Within HSE06, zinc telluride in R3m is found to have a calculated energy gap of 2.09 eV. Experimentally, ZnTe (F-43m) has a band gap of 2.26 eV (298 K).
InSbSe3 in R3m ((0001) biaxial strain, ε = -1.5%) was studied in mBJ, where its calculated energy gap equals 0.93 eV. In the lab, unstrained InSbSe3 (Pnma) shows a band gap of 0.92 eV (optical measurement).
theta-alumina in C2/m was studied in HSE06@PBE, where its calculated energy gap equals 6.47 eV. When it is measured, the band gap is 7.4 eV (θ).
CdZn3S3Se in R3m (uniaxially strained by -1.5% along [0001], zero transverse strain) was studied in HSE06@PBE, where its calculated energy gap equals 2.57 eV.
lutetium tantalate in P-4m2 was studied in HSEsol, where its calculated energy gap equals 3.72 eV.
Within PBEsol, ordered CdS0.5Se0.5 in P3m1 (+1.5% uniaxial strain parallel to [11-20]) is found to have a calculated energy gap of 0.59 eV.
Within PBEsol, RePdAgIn intermetallic in F-43m (using the MnPdAgIn cell parameters) is found to have a calculated energy gap of 0.00 eV.
Within r2SCAN+D3(BJ), MgCdPI in P3m1 is found to have a calculated energy gap of 0.84 eV.
silicon carbide in P3m1 was studied in MS2, where its calculated energy gap equals 0.87 eV. In experiments on SiC (3C), the band gap is 2.3 eV (indirect; same value listed for 0 K and room temperature).
W2MoO9 in Cmmm (at 7.5 GPa) was studied in PBE, where its calculated energy gap equals 0.31 eV.
Within LDA, t-zirconia is found to have a calculated energy gap of 3.95 eV. Measurements on ZrO2 (P42/nmc) find a band gap of 5.8 eV (tetragonal).
Cu6S4SeTe in P3m1 was studied in HSE06+D3(BJ)-ATM, where its calculated energy gap equals 0.00 eV.
Nb3MoRu5Co3 intermetallic in Pmm2 (-1% uniaxial strain parallel to [001]) was studied in revTPSS, where its calculated energy gap equals 0.00 eV.
NbMo3S8 (niobium molybdenum sulfide) in Imm2 (-1.6% uniaxial strain parallel to [100]) was studied in PBE+D3(BJ), where its calculated energy gap equals 0.00 eV.
Within PBEsol, ordered NbAs0.25P0.75 in Pmm2 (+1.5% uniaxial strain parallel to [010]) is found to have a calculated energy gap of 0.00 eV.
Ti2V2Si3Ge in Pm (-2.4% uniaxial strain parallel to [100]) was studied in PBE, where its calculated energy gap equals 0.00 eV.
CsAuSe (cesium gold selenide) in Cmcm was studied in PBE0@PBE, where its calculated energy gap equals 3.24 eV.
CuHg4As3 in P-6m2 was studied in PBE+D3(BJ), where its calculated energy gap equals 0.00 eV.
Within mBJ, Ge2SSe in Pmn21 (+3.6% shear strain between [100] and [001]) is found to have a calculated energy gap of 1.35 eV. As measured, unstrained Ge2SSe (alloy, Pnma) has a band gap of 1.28 eV (optical absorption).
Mg2GeHfO6 in Cc was studied in MS2, where its calculated energy gap equals 3.55 eV.
Within PBEsol, ordered Sn0.5Ge0.5O2 in P2_1/c ((001) biaxial strain, ε = -0.8%) is found to have a calculated energy gap of 1.12 eV.
InGa5N6 (indium gallium nitride) in Cm (+1% uniaxial strain parallel to [001]) was studied in WC, where its calculated energy gap equals 1.14 eV.
Within AM05, MnCoNi2 intermetallic in Pmmm (uniaxially strained by +1% along [001], zero transverse strain) is found to have a calculated energy gap of 0.00 eV.
Within PBE0@PBE, arsenic pentafluoride in I4/m ((001) biaxial strain, ε = -0.8%) is found to have a calculated energy gap of 6.85 eV.
Within HSE06@PBE, Mg2LaTaO6 (magnesium lanthanum tantalum oxide) in R-3 ((0001) biaxial strain, ε = +2%) is found to have a calculated energy gap of 5.76 eV.
Within PBE, SrSnO2 (strontium tin oxide) in P4mm is found to have a calculated energy gap of 1.07 eV.
Within PBEsol, HfTiNb2Si4 (hafnium titanium niobium silicide) in Pm ((100) biaxial strain, ε = -0.75%) is found to have a calculated energy gap of 0.00 eV.
Within vdW-DF-C09, SbVS4 in P63/mmc (on the lattice of SbVSe4) is found to have a calculated energy gap of 0.00 eV.
Within PBEsol, ZnCdO2 in Cm is found to have a calculated energy gap of 0.00 eV.
B2 PdAl ((110) biaxial strain, ε = -0.5%) was studied in rSCAN, where its calculated energy gap equals 0.00 eV.
Within GW (G₀W₀@PBE), ordered In0.5Ga0.5N in P3m1 is found to have a calculated energy gap of 0.97 eV. When In0.5Ga0.5N (alloy, wurtzite, P63mc) is measured, the band gap is 1.75 eV (film, 295 K, optical absorption).
Within PBEsol, ordered Ge0.625Si0.375 in P3m1 (-2.4% uniaxial strain parallel to [0001]) (remark: doubtful: the gap is so narrow that the bands may be crossed or inverted) is found to have a calculated energy gap of 0.02 eV.